First-principles data

formula	space group	system	functional	remark	result	lab value
CaTiO₃	Pbcm	-	DD-r2SCANH	-	computed band gap 4.63 eV	CaTiO3 (Pnma): band gap = 3.49 eV
KAlTi₇O₁₆(001) surface	Pm	-	r²SCAN	may be polar	surface formation energy 0.33 J/m^2	-
ScFeCo₄ZnGa	I4₁md	-	GGA-PBEsol	-	crystal density 8.27 g/cm3; formation energy ΔEcp relative to the most competing phases 34 meV per atom; electronic DOS g(EF) 0.30 per eV per atom	-
TaS₃	P2₁/m	-	r2SCAN+rVV10	-	volume per atom 18.0 A^3/atom	TaS3 (C2/m): volume = 19.46 Å³/atom (293 K, diffraction)
Ba₃WN₄	I-43m	-	r²SCAN	-	magnetic moment 0.00 Bohr magnetons per atom	-
LiCa₄InAs₄	P2₁	-	r²SCAN	-	shear modulus of elasticity 29 GPa; Young's modulus E 71 GPa	-
TlCuZrSe₃	Cmcm	-	HSE	-	computed band gap 1.05 eV	-
CuAlSi2P4	I-4	-	r²SCAN	-	bulk modulus 103 GPa	-
Zn₂SiS₂	R3m	temperature: 300	Boltzmann equation in the hybrid HSE06	-	direction-averaged lattice thermal conductivity κ_lat at 300 K from the HSE06 phonon BTE 20.82 W/mK; lowest directional lattice thermal conductivity at 300 K from the Boltzmann transport equation with HSE06 18.46 W/mK; lattice thermal conductivity anisotropy ratio κ_max/κ_min at 300 K (BTE, HSE06) 1.19; average fractional linewidth Γ/ω at T = 300 K from the HSE06 phonon BTE 1.50 %; coherence (tunnelling) conductivity normalised to total κL at 300 K (HSE06 + BTE) 1.01 %	-
Zr7TaN8	P-6m2	-	r²SCAN	-	bulk modulus 269 GPa	-
CoBeAl₃	Cmcm	-	r²SCAN	-	E_form -0.26 eV atom⁻¹	-
Na2MoO4	Fd-3m	-	r²SCAN	-	E_form -2.24 eV atom⁻¹	formation enthalpy = -364 kcal/mol (298 K)
FeGe	Pnma	-	r²SCAN	-	volume per atom 13.8 A^3/atom	FeGe (P213): volume = 12.89 Å³/atom (diffraction)
GeSbTe₃	R-3	-	HSE06+D3	-	magnetic moment 0.00 Bohr magnetons per atom	-
Pt₂TiO₆	P4₂/mnm	-	HSE	-	computed lowest direct bandgap 2.32 eV	-
Hf₃Ti₇O₂₀	P2₁/c	-	HSE	-	high-frequency dielectric constant 5.29; frequency of the lowest Γ-point optical mode -49 1/cm; highest optical phonon frequency for q → 0 including the nonanalytic term 823 1/cm	-